Calculated properties

PBE run on TiPtNi2Si8 in Cmmm (remark: doubtful: it includes the strain energy of another functional's geometry) finished: ΔH_f = -0.26 eV atom⁻¹
r2SCAN run on cubic Be in Im-3m, #229 finished: near-Fermi-level density of states (DOS, window half-width ≈ 0.2 eV) = 0.100 states/eV per atom
PBE+D3(BJ) run on trigonal LiBO2 in P3m1, #156 finished: V/N = 7.4 Å^3/atom; vs expt.: LiBO2 (P21/c): volume = 9.26 Å³/atom (diffraction)
GW (G₀W₀@PBE) run on cubic Na3As in Fm-3m, #225, -1.5% axial strain along [110] at fixed cross-section finished: theoretical E_gap = 0.76 eV
GW (G₀W₀@PBE) run on alpha-quartz SiO2, +2% uniaxial deformation along [0001] finished: theoretical minimum direct band gap = 9.152 eV; vs expt.: unstrained SiO2 (P42/mnm): optical gap = 8.75 eV (single crystal, 290 K, optical absorption threshold)
r2SCAN run on orthorhombic TiWVN3 in Imm2, #44 finished: V/N = 9.5 Å^3/atom
PET-OMat-S (machine-learned potential) run on Si3C2Ge in Imm2, -3% biaxial strain in the (001) plane, other dimensions held finished: energy relative to the unstrained structure = 26.17 meV/atom, direction-averaged in-plane stress σ_ip (positive for tension) = -11.05 GPa
PBEsol run on monoclinic Cd3Mg3S5Se in Cm, #8 finished: m_h* (harmonic average over directions) = 0.466 m_0
PBEsol run on tetragonal NiZrP2 in P4/nmm, #129 finished: ΔH_f = -1.07 eV atom⁻¹
PBE run on rhombohedral TiSiC2 in R3m, #160, +1% uniaxial deformation along [0001] finished: V/N = 11.9 Å^3/atom
PBE run on rhombohedral RuH3 in R-3c, #167 finished: total magnetic moment per atom = 0.08 μB per atom
LDA run on cubic Rb2KCrF6 finished: V/N = 15.9 Å^3/atom; vs expt.: volume = 17.14 Å³/atom (diffraction)
SevenNet-0 (machine-learned potential) run on orthorhombic Si2GeO6 in C222, #21, (100) biaxial strain, ε = -1% finished: V/N = 14.7 Å^3/atom
LDA run on Sc2In3GaN6 in Cm, -1.2% biaxial strain in the (001) plane finished: electron effective mass m* = 0.24 m_0
PBE+D3(BJ) run on β-GaSe in P63/mmc, #194, (0001) biaxial strain, ε = +2.4% finished: energy relative to the unstrained structure = 8.669 meV/atom, direction-averaged in-plane stress σ_ip (positive for tension) = 2.387 GPa
LDA run on tetragonal LiGaO2 in P41212, #92, in the LiAlO2 lattice finished: theoretical E_gap = 3.52 eV; vs expt.: unstrained LiGaO2 (Pna21): band gap = 5.6 eV (powder, optical band gap)
PBE+D3(BJ) run on WMoS2Se2 in P3m1, -1% biaxial strain in the (0001) plane finished: m_h* (harmonic average over directions) = 0.816 m_0
PBEsol run on LaLuFe2O6 in R32 finished: V/N = 10.7 Å^3/atom
PBE run on orthorhombic In2GaAlAs4 in Pmm2, #25 finished: V/N = 26.4 Å^3/atom
MS2 run on hexagonal YMn2Al3 in P6/mmm, #191 finished: total magnetic moment per atom = 0.97 μB per atom
PBEsol run on tetragonal Cu2Co5Ni in P4/mmm, #123 finished: ΔH_f = 0.10 eV atom⁻¹
PBE run on orthorhombic Ni3FeGaGe3 in Pmc21, #26 finished: highest spin moment of any atom = 1.200 Bohr magnetons
LDA run on hexagonal Ti5Ge3 in P63/mcm, #193, (0001) biaxial strain, ε = +1% finished: near-Fermi-level density of states (DOS, window half-width ≈ 0.4 eV) = 0.731 states/eV per atom
PBE run on rhombohedral CePbAl2O6 in R32, #155, (0001) biaxial strain, ε = -2.4% finished: theoretical minimum direct band gap = 0.370 eV
PBE run on tetragonal La2CoAlO6 in P4/mmm, #123 finished: V/N = 11.1 Å^3/atom
PET-OMAD-S (machine-learned potential) run on orthorhombic Ti3MoN2 in Imm2, #44 (remark: without LO-TO splitting) finished: highest-frequency Γ mode without LO–TO splitting = 656 cm-1
PBE run on Hf3VO8 in Amm2 finished: crystallographic density D_x = 9.091 g/cm³, average nearest-neighbor distance ⟨d_NN⟩ = 1.998 angstrom, lattice parameter a = 3.517 angstrom, length of lattice vector b = 7.105 angstrom, c-axis length = 10.44 angstrom, ⟨d_NN⟩ (V site, 4-fold coordination) = 1.949 angstrom
PBEsol run on orthorhombic KLaTi2O6 in Amm2, #38, +2% uniaxial deformation along [100] (remark: doubtful) finished: m_h* (harmonic average over directions) = 1.157 m_0
PBE run on NaCl-type HfC finished: crystallographic density D_x = 12.51 g/cm³, average nearest-neighbor distance ⟨d_NN⟩ = 2.330 angstrom, lattice parameter a = 4.659 angstrom, ⟨d_NN⟩ (Hf site, 6-fold coordination) = 2.330 angstrom; vs expt.: density = 12.7 g/cm³ (cubic), a = 4.638 Å (fcc)
MEAM (force field) run on B1 NbC, (111) biaxial strain, ε = -1.5% finished: energy relative to the unstrained structure = 10.54 meV/atom, direction-averaged in-plane stress σ_ip (positive for tension) = -9.626 GPa
PBEsol run on hexagonal ZnS in P63mc, #186, +0.75% uniaxial deformation along [0001] finished: energy relative to the unstrained structure = 0.311 meV/atom, stress along the uniaxial loading direction (positive for tension) = 0.893 GPa
RPBE run on cubic CsPbBr3 in Pm-3m, #221 finished: theoretical E_gap = 2.15 eV